First-principles data

Within r2SCAN+rVV10, C16H14O4 (P-1) is found to have a V/N of 8.5 Å3/atom.
Within r²SCAN, Dy2W3O12 (dysprosium(III) tungstate) (C2/c) is found to have a V/N of 13.4 Å3/atom. As measured, it has a volume of 13.48 Å³/atom (diffraction).